1. HfNbOsB [Amm2, #38]: r2SCAN meta-GGA E_f -0.71 eV/atom
2. Hf2W2SiH5 [P4/nmm], compare: mixture: LDA against the same mixture energy above the competing phase assemblage in the local-density approximation 5 meV atom⁻¹
3. Ti2B2N [R-3m]: DFT (PBE) density ρ 4.86 g cm⁻³, decomposition energy (negative if stable) 13 meV atom⁻¹, atomisation energy per atom 6.98 eV/atom, electronic density of states at the Fermi level N(EF) 0.21 per eV per atom
4. Y2O2(TeO3) [P21]: DFT (PBE) V/N 15.0 Å^3/atom
5. KRh2SbTe3 [Pm]: r2SCAN meta-GGA magnetic moment 0.00 μ_B/atom
6. Ba2MgRhSn2 [P4/nmm, #129]: r2SCAN meta-GGA incompressibility 34 GPa
7. MnPtGa4 [P4_2/mmc, #131]: r2SCAN meta-GGA magnetic moment 0.00 μ_B/atom
8. Cu2HgI4 [I-42m, #121]: r²SCAN+rVV10 E_f -0.24 eV/atom
9. Sr2Ru2O7 [Fd-3m]: r2SCAN meta-GGA current spin polarization along the optimal direction 0.0 %, max. AM spin splitting 0.00 eV, average altermagnetic (AM) splitting of opposite-spin bands 0.000 eV, E(lowest non-altermagnetic order) − E(lowest altermagnetic order) 0.0 meV per magnetic atom
10. BaSrMgWO6 [F-43m, #216]: HSE06 hybrid DFT calculated E_gap 4.41 eV
11. NaMoS2 [P-1]: r2SCAN meta-GGA density ρ 4.37 g cm⁻³, decomposition energy (negative if stable) 9 meV atom⁻¹, atomisation energy per atom 4.21 eV/atom
12. K2LiGaN2 [Ibam, #72]: HSE06 hybrid DFT calculated E_gap 2.59 eV
13. LaN [P6_3/mmc, #194]: DFT (PBE) V/N 21.6 Å^3/atom [measured: LaN (Fm-3m): volume 18.62 Å³/atom (diffraction)]
14. Sr3LaP3 [R3c]: r2SCAN meta-GGA magnetic moment 0.00 μ_B/atom
15. V6Ni16Si7 [Fm-3m, #225]: DFT (PBEsol) V/N 11.2 Å^3/atom
16. Tl3PS4 [P-1, #2], without spin polarization: r²SCAN+rVV10 E_f -0.50 eV/atom
17. CsK4Cl5 [P4/nmm]: r²SCAN+rVV10 calculated E_gap 5.56 eV
18. ZrTcB4 [Cmmm, #65]: r2SCAN meta-GGA E_f -0.67 eV/atom
19. K3Mo2Cl9 [R3, #146]: r²SCAN+U+rVV10 V/N 26.3 Å^3/atom [measured: K3Mo2Cl9 (P63/m): volume 25.91 Å³/atom (diffraction)]
20. CuMnF6 [P-1, #2]: r2SCAN meta-GGA density ρ 4.22 g cm⁻³, decomposition energy (negative if stable) -63 meV atom⁻¹, atomisation energy per atom 3.90 eV/atom
21. Mn2BeAs2 [P4_2/nmc, #137]: r²SCAN+rVV10 maximum local moment m_max 3.84 μ_B, magnetisation μ0M 0.00 T, energy by which FM order is favored over the best competing order -436 meV per magnetic atom
22. BeVAsO6 [P1, #1]: HSE06 hybrid DFT calculated E_gap 4.17 eV
23. Li5Mn3P4 [P-4m2, #115]: r2SCAN meta-GGA E_f -0.73 eV/atom
24. B2 ZrRh: DFT (PBE) density ρ 9.01 g cm⁻³, atomisation energy per atom 6.72 eV/atom, electronic density of states at the Fermi level N(EF) 0.99 per eV per atom